Computed values

PBEsol gives ordered Al0.5Ga0.5As (space group P1) an enthalpy of formation of -0.36 eV per atom.

SCAN gives ZrSi2O6 (space group C222) (remark: doubtful: it includes the strain energy of another functional's geometry) an enthalpy of formation of -3.20 eV per atom.

vdW-DF-cx predicts that Co2Pt2SiGe (space group Pm) has a net magnetization of 0.17 μB/atom.

PBE gives LuGa2AlO6 (space group R3) an electron effective mass of 0.31 m₀.

r2SCAN predicts that LaBiFe2O6 (space group R3) (-0.8% biaxial strain in the (0001) plane) has a (0001) out-of-plane strain of 0.686 %.

PBE predicts that MgCdSe2 (space group P3m1) has an a of 4.321 Å, a unit-cell edge length c of 7.010 Å, a density ρ of 4.318 g cm⁻³ and a nearest-neighbor distance averaged over all atoms of 2.623 Å.

LDA gives TiPdHf (space group Pnma) (external pressure of 10 GPa) an electronic DOS in a window of about ±0.4 eV centered on the Fermi energy of 1.136 states/eV per atom.

PBE+D3(BJ) gives ordered WTiS1.5Se2.5 (space group P3m1) an electronic DOS in a window of about ±0.4 eV centered on the Fermi energy of 0.272 states/eV per atom.

PBEsol gives a 2D sheet of GaCrS2Cl2 a nearest-neighbor distance averaged over all atoms of 2.377 Å, a thickness t measured between outermost atomic centres of 5.367 Å, an a of 3.417 Å, a b lattice parameter of 4.784 Å and a mean Cl-site bond distance (CN = 2) of 2.373 Å.

PBEsol predicts that AgTaO3 (silver tantalate) (space group R-3c) has a mean atomic volume of 12.0 Å3/atom. In the lab, AgTaO3 (R3c) shows a volume of 12.10 Å³/atom (diffraction).

PET-OMat-S (machine-learned potential) predicts that half-Heusler FeVSb has a lowest Γ-point phonon frequency excluding acoustic modes (imaginary reported as negative) of 220.6 cm-1.

LDA predicts that NiCoFe2B2 (space group Fmm2) (+2.25% equibiaxial strain in (001), other strain components zero) (remark: doubtful) has an electronic DOS in a window of about ±0.2 eV centered on the Fermi energy of 1.074 states/eV per atom and an energy difference ΔE with respect to the unstrained lattice of 13.06 meV/atom.